- K2MgZnF6 (Fm-3m): GGA-PBEsol (remark: doubtful) harmonic average of the effective mass of holes over crystal directions 4.566 m_e
- MgAu2Al (P63/mmc): r2SCAN+D3(BJ)-ATM (remark: doubtful: it includes the strain energy of another functional's geometry) E_f -0.5 eV atom⁻¹
- ordered Cd0.8Hg0.2S (R3m, rhombohedral): MACE-MPA-0 (machine-learned potential) E_f -0.5 eV atom⁻¹
- KInTe2 (I4/mcm, tetragonal): GGA-PBEsol lattice parameter a 8.554 Å, lattice parameter c 7.271 Å; vs measured: a = 8.52, c = 7.39 Å
- 1T-platinum(IV) selenide, neutral Se vacancy, 27-atom supercell at +1.6% equibiaxial strain parallel to (0001), Pt-rich growth conditions: GGA-PBE (remark: doubtful: it includes the strain energy of another functional's geometry) formation energy 1.5 eV
- ordered W0.5Mo0.5Te2 (P-6m2, hexagonal), neutral Mo vacancy, supercell of 24 atoms: rVV10 average outward displacement of the defect's nearest neighbors -0.053 Å, largest host-atom relaxation distance 0.078 Å
- Mo2Cr (1 1 0) (I4/mmm, tetragonal), 4.3 Å thick: GGA-PBE (remark: doubtful) workfunction 4.4 eV
- ScSbSe2Te (R3m, rhombohedral), neutral Te antisite on the Se site (next to 6 Sb), vs. pure elements, 30 atoms/cell: MACE-MPA-0 (machine-learned potential) (remark: doubtful: it includes the strain energy of another functional's geometry) formation energy 0.6 eV
- GeSiN2O (P21), (100) surface, 4.8 Å film: GGA-PBEsol specific surface energy 1.7 J/m^2
- ordered Cs0.25K0.75Cl (11-20) (R-3m, rhombohedral), 11.6 Å thick: WC E_vac − E_CBM 0.8 eV
- ordered CdSe0.25S0.75 (P-43m, cubic): PET-OMAD-S (machine-learned potential) E_f -0.6 eV atom⁻¹
- ordered Sn0.625Ge0.375 (P-43m, cubic), substitutional As on the Ge site, substituted fraction x = 1/12: GGA-PBE average DOS within approximately ±0.4 eV of the Fermi level 0.131 states/eV per atom
- ReCoP (0 1 0) (Pnma, orthorhombic), 3.8 Å thick: GGA-PBEsol specific surface energy 2.4 J/m^2
- Ga3ScAl2N6 (10-10) (P31m, trigonal), 14.5 Å thick: HSEsol E_vac − E_CBM 3.2 eV
- In2AlGaAs3Sb (Pm, monoclinic): LDA bulk modulus B_0 61 GPa
- Si2Ge5C (P3m1, trigonal), neutral C antisite on the Si site (next to 4 Ge), supercell of 32 atoms: GGA-PBEsol average outward displacement of the defect's nearest neighbors -0.257 Å, largest host-atom relaxation distance 0.270 Å
- TiVSi4 (1 1 0) (F222, orthorhombic), 4.1 Å thick: GGA-PBE workfunction 4.0 eV
- NaH2As3O9 (P-1, triclinic), neutral O vacancy (site 4 of 9), vs. pure elements, 30 atoms/cell: r²SCAN (remark: doubtful: it includes the strain energy of another functional's geometry) formation energy 2.9 eV
- Na4Ag4SeSTe2 (I4mm, tetragonal): r²SCAN lattice parameter a 6.145 Å, lattice parameter c 14.69 Å
- Bi2Sb2Se3Te3 (Cm, monoclinic): vdW-DF-C09 theoretical direct band gap 0.226 eV
- wurtzite MgSe (P63mc), neutral Cu interstitial, 36-atom cell: HSE (remark: doubtful) M_tot per cell 1 Bohr magnetons
- body-centered cubic elemental lithium, neutral monovacancy, supercell of 54 atoms: TPSS average DOS within approximately ±0.4 eV of the Fermi level 0.485 states/eV per atom
- NiPd3 (Pm-3m, cubic): MEAM (force field) volume 14 Å3/atom
- K6BiSbS8 (Cm, monoclinic): GGA-PBE harmonic average of the effective mass of holes over crystal directions 1.606 m_e, mixing energy relative to K3SbS4 and K3BiS4 in the Cmc21 structure 0.383 meV atom⁻¹